DFT results

delafossite CuAlO2 (R-3m) by r2SCAN => band gap pressure coefficient 18.8 meV/GPa, theoretical change in band gap per unit volumetric strain -3.40 eV, theoretical dE_g^dir/d ln V 1.28 eV, bulk modulus (K) 181 GPa [measured: bulk modulus = 200 GPa (high-pressure X-ray diffraction)]
Zn<sub>5</sub>Au<sub>5</sub>Ba<sub>2</sub> (Amm2) by r2SCAN => single-crystal elastic constant C11 91.9 GPa, single-crystal elastic constant C12 51.8 GPa, single-crystal elastic constant C13 58.1 GPa, single-crystal elastic constant C22 101 GPa, single-crystal elastic constant C23 59.7 GPa, single-crystal elastic constant C33 102 GPa
MnCaGe<sub>2</sub>O<sub>7</sub> (C2) by r2SCAN+U => saturation magnetic polarisation J<sub>s</sub> 0.27 T
NiSb<sub>3</sub> (Im-3) by r2SCAN => wavelength of the reflectance dip 460 nm, reflectance at the dip 54 %
LiInNpBr6 (P-31c) by r2SCAN+U => modulus of the Np atomic spin moment with SO coupling 2.86 Bohr magnetons
Cu<sub>2</sub>ZrHfSi<sub>4</sub> (P4mm) by r2SCAN => magnitude of e²qQ/h at the Zr site 2.65 MHz, highest-frequency Zr NQR line 0.794 MHz, principal component of the electric field gradient at the copper site 0.79 ×10²¹ V/m², η<sub>Q</sub>(Cu) 0.25, magnitude of e²qQ/h at the Cu site 4.20 MHz, highest-frequency Cu NQR line 2.12 MHz
ZnO (I4/m) by r2SCAN => average net Bader charge per Zn atom 1.29 e, average net Bader charge per O atom -1.29 e
RhSe (R3m) by r2SCAN => partial DOS of Rh 4d states at E<sub>F</sub> per eV and Rh atom 0.62, partial DOS of Se 4p states at E<sub>F</sub> per eV and Se atom 0.26
IrZr<sub>3</sub> (I-42m) by r2SCAN => atomic volume 20.8 Å³ per atom [measured: volume = 20.59 Å³/atom (diffraction)]
Gd<sub>2</sub>Cs<sub>2</sub>Se<sub>3</sub>S (P3m1) by r2SCAN+rVV10 => heat of formation -2.04 eV per atom
WNa<sub>4</sub>O<sub>2</sub>N<sub>2</sub> (P-1) by r2SCAN => heat of formation -1.30 eV per atom
FeTeS (Pmn2<sub>1</sub>) by r2SCAN => average net Bader charge per Fe atom 0.52 e, average net Bader charge per Te atom 0.18 e, average net Bader charge per S atom -0.70 e
Al<sub>7</sub>Ag<sub>5</sub>La (Imm2) by r2SCAN => atomic volume 17.9 Å³ per atom
V<sub>2</sub>AsN (P6<sub>3</sub>/mmc) by r2SCAN => imaginary part of the dielectric constant due to interband transitions at 0.5 eV 52, imaginary part of the dielectric constant due to interband transitions at 0.75 eV 44, imaginary part of the dielectric constant due to interband transitions at 1 eV 30, imaginary part of the dielectric constant due to interband transitions at 1.25 eV 37, imaginary part of the dielectric constant due to interband transitions at 1.5 eV 36, imaginary part of the dielectric constant due to interband transitions at 2 eV 27
Ag<sub>4</sub>MgLa<sub>5</sub> (P4/mmm) by r2SCAN => mean Bader atomic volume of lanthanum 26.5 Å^3, mean Bader atomic volume of magnesium 28.1 Å^3, mean Bader atomic volume of silver 31.1 Å^3
Sc3ZrN4 (Cmmm) by r2SCAN => imaginary part of the dielectric constant due to interband transitions at 0.5 eV 0.09, imaginary part of the dielectric constant due to interband transitions at 0.75 eV 2.1, imaginary part of the dielectric constant due to interband transitions at 1 eV 1.1, imaginary part of the dielectric constant due to interband transitions at 1.25 eV 0.35, imaginary part of the dielectric constant due to interband transitions at 1.5 eV 0.15, imaginary part of the dielectric constant due to interband transitions at 2 eV 0.05